{"compound": "SrCa3F8", "space_group": "Pm-3m", "system": "+1% uniaxial deformation along [111]", "method": "DFT-PBEsol", "lowest optical phonon at the zone centre (negative if imaginary) [cm⁻¹]": 115.1, "mean electronic relative permittivity": 2.305, "long-wavelength refractive index (mean over directions)": 1.518, "birefringence (extraordinary less ordinary index)": -0.002}
{"compound": "Pt5SnSi", "space_group": "P4/mmm", "method": "DFT (LDA)", "density [g/cm³]": 17.14, "mean distance to the nearest neighbour [Å]": 2.540, "lattice constant a [Å]": 3.948, "lattice constant c [Å]": 6.977, "mean distance from the Sn site to its 12 nearest neighbours [Å]": 2.831}
{"compound": "Pt3Ag2Cu7", "space_group": "P-4m2", "method": "PET-OMat-S (machine-learned potential)", "energy of formation [eV per atom]": -0.07}
{"compound": "Fe2O3", "space_group": "R-3c", "system": "+3% biaxial strain in the (0001) plane", "method": "DFT-PBEsol", "lattice constant a [Å]": 4.853, "lattice constant c [Å]": 12.75, "density [g/cm³]": 6.117, "mean distance to the nearest neighbour [Å]": 1.894, "shortest distance from Fe to its first shell of neighbours [Å]": 1.894, "longest distance from Fe to its first shell of neighbours [Å]": 1.953, "experimental value": "unstrained Fe2O3 (hematite, R-3c): density = 5.26 g/cm³ (specific gravity)"}
{"compound": "Sc3YIn2Ga3N9", "space_group": "P31m", "method": "DFT-PBEsol", "hole mass (harmonic mean over directions) [m_e]": 0.851}
{"compound": "W3SnS6Se2", "space_group": "Pm", "method": "GFN1-xTB (tight binding)", "volume [Å³ per atom]": 18.0}
{"compound": "PbCr2GeO6", "space_group": "P4mm", "system": "keeping the PbTi2GeO6 lattice", "method": "LAK", "net moment [μB per atom]": 0.40}
{"compound": "CaInCo2Al8", "space_group": "Cmmm", "method": "MACE-MPA-0 (machine-learned potential)", "shear modulus (Hill average) [GPa]": 37.51, "Young's modulus (Hill average) [GPa]": 97.01}
{"compound": "cinnabar-type mercuric oxide", "system": "(0001) biaxial strain, ε = -1.5%", "method": "PBE+D3(BJ)", "volume [Å³ per atom]": 16.6, "experimental value": "unstrained HgO (Imm2): volume = 16.13 Å³/atom (diffraction)"}
{"compound": "IrAl5", "space_group": "R-3c", "method": "DFT-PBEsol", "lattice constant a [Å]": 4.671, "lattice constant c [Å]": 28.44, "density [g/cm³]": 6.065, "mean distance to the nearest neighbour [Å]": 2.682, "shortest distance from Ir to its first shell of neighbours [Å]": 2.699, "longest distance from Ir to its first shell of neighbours [Å]": 2.826}
{"compound": "MgCd3S2Se2", "space_group": "Amm2", "method": "SevenNet-0 (machine-learned potential)", "remark": "without LO-TO splitting", "top optical phonon [cm⁻¹]": 287}
{"compound": "spinel magnesium indium selenide", "method": "PBE+D3(BJ)", "volume [Å³ per atom]": 25.8}
{"compound": "Sr2ZrHfO6", "space_group": "I4/m", "system": "+3% biaxial strain in the (110) plane", "method": "DFT-PBEsol", "calculated band gap [eV]": 3.64}
{"compound": "Al2GaAs3", "space_group": "P3m1", "method": "SevenNet-0 (machine-learned potential)", "energy of formation [eV per atom]": -0.45}
{"compound": "AsPN2Cl4", "space_group": "Cm", "system": "+1.5% uniaxial deformation along [010]", "method": "PBE+D3(BJ)", "longest distance from As to its first shell of neighbours [Å]": 1.753, "mean transverse strain [%]": -0.007}
{"compound": "PbTi2ZrO6", "space_group": "R32", "method": "DFT-r2SCAN", "net moment [μB per atom]": 0.20}
{"compound": "BC8 silicon", "method": "DFT-r2SCAN", "volume [Å³ per atom]": 18.4, "experimental value": "volume = 18.26 Å³/atom (diffraction)"}
{"compound": "Ba2BiNbO6", "space_group": "P4/mmm", "system": "under an applied pressure of 12 GPa", "method": "DFT-r2SCAN", "remark": "doubtful", "density of states within about 0.2 eV of the Fermi level [states/eV per atom]": 0.131}
{"compound": "Al3P2N", "space_group": "Cmc2_1", "method": "DFT-PBEsol", "density [g/cm³]": 2.660, "mean distance to the nearest neighbour [Å]": 2.067, "lattice constant a [Å]": 10.88, "lattice constant b [Å]": 6.203, "lattice constant c [Å]": 5.805, "mean distance from the Al site to its first shell of neighbours [Å]": 1.926}
{"compound": "Pb3ZrTi2O9", "space_group": "P4mm", "system": "+1% uniaxial deformation along [001]", "method": "DFT (LDA)", "volume [Å³ per atom]": 12.8}
{"compound": "Ga5AlN6", "space_group": "R3", "method": "DFT-r2SCAN", "lattice constant a [Å]": 5.497, "lattice constant c [Å]": 15.48, "density [g/cm³]": 5.651, "mean distance to the nearest neighbour [Å]": 1.923, "shortest distance from Ga to its first shell of neighbours [Å]": 1.941, "longest distance from Ga to its first shell of neighbours [Å]": 1.959}
{"compound": "hexagonal silver oxide", "space_group": "P-3m1", "system": "(0001) biaxial strain, ε = +3%", "method": "DFT-r2SCAN", "density of states within about 0.2 eV of the Fermi level [states/eV per atom]": 0.548, "mean Fermi velocity [10⁵ m/s]": 3.903, "energy relative to the unstrained cell [meV/atom]": 3.947, "mean in-plane stress, positive in tension [GPa]": 1.540}
{"compound": "HfTi3O8", "space_group": "Cmmm", "method": "DFT-PBEsol", "longest distance from O to its first shell of neighbours [Å]": 2.060}
{"compound": "Ti2HgN2", "space_group": "P4mm", "method": "DFT-PBE", "energy of formation [eV per atom]": -0.85}